Calculated properties

Task: estimate the HSE06 result for Heusler Ru2NbGa (space group Fm-3m).
Answer: calculated smallest direct gap 0.73 eV

Task: estimate the r²SCAN result for CoNiH2 (space group P4/mmm, #123).
Answer: elastic shear modulus 78 GPa and modulus of elasticity 205 GPa

Q: What does GGA-PBEsol give for Tl2BaHgF6 (space group R-3, #148)?
A: The magnetic moment is 0.00 μ_B/atom.

Task: estimate the r²SCAN result for Lu2Pt2In (space group P4/mbm, #127).
Answer: E_form -1.18 eV atom⁻¹

Q: What does r2SCAN+rVV10 give for Cs2PbHgTe4 (space group I-42m, #121)?
A: The magnetic moment is 0.00 μ_B/atom.

Task: estimate the r²SCAN result for AgCrP2S6 (space group P2/c, #13).
Answer: magnetic moment 0.00 μ_B/atom

Q: What does r2SCAN+U+rVV10 give for FePdOCl3 (space group C2/m, #12)?
A: The theoretical density is 3.94 g cm⁻³ and the decomposition energy (negative if stable) is 78 meV atom⁻¹.

Task: estimate the r²SCAN result for LaPt2Si2 (space group I4/mmm, #139).
Answer: E_form -1.16 eV atom⁻¹

In the lab, NaNiO2 (C2/m) shows an ordered moment of 1 μB (monoclinic Jahn-Teller distorted layered structure, powder, for Ni, neutron diffraction).
Q: What does r2SCAN+rVV10 give for O'3-NaNiO2 (space group C2/m, #12) (remark: the magnetic order is undecided)?
A: The maximum magnetic moment on an individual atom is 0.83 μ_B, the volume magnetization μ_0M is 0.30 T and the energy by which FM order is favored over the best competing order is 0.0 meV per magnetic atom.

Task: estimate the r²SCAN result for rutile CrO2 (space group P4_2/mnm, #136) (bands: r2scan).
Answer: energy width W of the d bands nearest the Fermi level 5.98 eV, maximum hopping amplitude t_max of the frontier d bands 0.514 eV, effective lattice dimensionality set by the strong intersite hopping amplitudes 3 and variation in orbital energy among the frontier d orbitals 3.19 eV

Task: estimate the r2SCAN+rVV10 result for K2AgFeI6 (space group P2_1/c, #14).
Answer: volume 34.4 Å^3/atom

Q: What does DD-r2SCANH with spin-orbit coupling give for LuOF (space group P4/nmm, #129)?
A: The calculated E_g is 7.78 eV.

Q: What does GGA-PBE give for C15 HfW2 (space group Fd-3m)?
A: The elastic shear modulus is 95 GPa and the modulus of elasticity is 249 GPa.

Task: estimate the r²SCAN result for CsBePO4 (space group P-3m1, #164).
Answer: calculated smallest direct gap 6.40 eV

Task: estimate the vdW-DF3-opt2 result for Sr2SeI2 (space group P-3m1, #164).
Answer: volume 38.0 Å^3/atom

Q: What does r²SCAN give for ThCuGa (space group P6_3mc, #186)?
A: The elastic shear modulus is 51.9 GPa and the modulus of elasticity is 133 GPa.